Computed values

At the r²SCAN and r²SCAN+rVV10 level, W₃MoTe₂Se₆ in P6̄m2, No. 187 shows an electronic contribution to the dielectric constant of 13.0, a phonon contribution to the static permittivity of 0.42, an optical refractive index of 3.61, a birefringence of 1.401, a normal-incidence reflectivity from ε∞ of 0.320 and an electronic polarizability of 50.0 Å³ per formula unit.
At the DFT (r2SCAN) level, Bi12TiO20 in I23 shows an electronic contribution to the dielectric constant of 5.71, a phonon contribution to the static permittivity of 35.9, an optical refractive index of 2.39, a birefringence of 0.000, a normal-incidence reflectivity from ε∞ of 0.168 and an electronic polarizability of 77.8 Å³ per formula unit. Measurements on it find a refractive index of 2.65 (sillenite, single crystal, at 514 nm, 298 K).
According to hybrid DFT (HSE06), the platinum sulfide PtS₂ in R3̄m, No. 166 has an electronic contribution to the dielectric constant of 8.79, an optical refractive index of 2.96, a birefringence of 1.437, a normal-incidence reflectivity from ε∞ of 0.246 and an electronic polarizability of 11.5 Å³ per formula unit.
At the DFT (r2SCAN) level, the lanthanum zirconium oxide La₂Zr₂O₇ in Cmc2₁, No. 36 shows an electronic contribution to the dielectric constant of 4.41, a phonon contribution to the static permittivity of 34.0, an optical refractive index of 2.10, a birefringence of 0.047, a normal-incidence reflectivity from ε∞ of 0.126 and an electronic polarizability of 20.7 Å³ per formula unit.
At the r²SCAN and r²SCAN+rVV10 level, Ba₃SiS₅ in I4/mcm, No. 140 shows an electronic contribution to the dielectric constant of 4.85, a phonon contribution to the static permittivity of 9.13, an optical refractive index of 2.20, a birefringence of 0.015, a normal-incidence reflectivity from ε∞ of 0.141 and an electronic polarizability of 32.1 Å³ per formula unit.
According to PBEsol+U, tetragonal BiFeO₃ (remark: has imaginary modes) has an electronic contribution to the dielectric constant of 7.41, an optical refractive index of 2.72, a birefringence of 0.136, a normal-incidence reflectivity from ε∞ of 0.214, an electronic polarizability of 10.7 Å³ per formula unit and a frequency of the highest polar LO mode of 681 1/cm. As measured, BiFeO3 (R3c) has a refractive index of 3.22 (at 600 nm, 298 K, polycrystalline film, spectroscopic ellipsometry). As measured, BiFeO3 (R3c) has a size of the birefringence of 0.34 (at 550 nm, optically negative, 297 K, retardation measured on an oblique cut).
According to hybrid DFT (HSE06), the strontium hafnium oxide Sr₃Hf₂O₇ in Ccce, No. 68 has an electronic contribution to the dielectric constant of 3.71, an optical refractive index of 1.93, a birefringence of 0.016, a normal-incidence reflectivity from ε∞ of 0.100 and an electronic polarizability of 19.8 Å³ per formula unit.
At the hybrid DFT (HSE06) level, GaAsO₃ in Cm, No. 8 shows an electronic contribution to the dielectric constant of 3.67, an optical refractive index of 1.91, a birefringence of 0.057, a normal-incidence reflectivity from ε∞ of 0.099 and an electronic polarizability of 7.01 Å³ per formula unit.
At the DFT (r2SCAN) level, TmBi2O4Cl in P4/mmm shows an electronic contribution to the dielectric constant of 5.05, a phonon contribution to the static permittivity of 17.9, an optical refractive index of 2.25, a birefringence of 0.137, a normal-incidence reflectivity from ε∞ of 0.148 and an electronic polarizability of 18.0 Å³ per formula unit.
According to hybrid DFT (HSE06), BaCaFe4O7 in Cc has an electronic contribution to the dielectric constant of 4.16, an optical refractive index of 2.04, a birefringence of 0.033, a normal-incidence reflectivity from ε∞ of 0.117 and an electronic polarizability of 22.3 Å³ per formula unit.
At the DFT (r2SCAN) level, defect-spinel Al₂S₃ shows an electronic contribution to the dielectric constant of 5.51, a phonon contribution to the static permittivity of 5.03, an optical refractive index of 2.35, a birefringence of 0.002, a normal-incidence reflectivity from ε∞ of 0.162 and an electronic polarizability of 13.3 Å³ per formula unit.
At the hybrid DFT (HSE06) level, Hf₂ZrGeO₈ in I4̄2m, No. 121 shows an electronic contribution to the dielectric constant of 4.35, an optical refractive index of 2.09, a birefringence of 0.062, a normal-incidence reflectivity from ε∞ of 0.124 and an electronic polarizability of 16.4 Å³ per formula unit.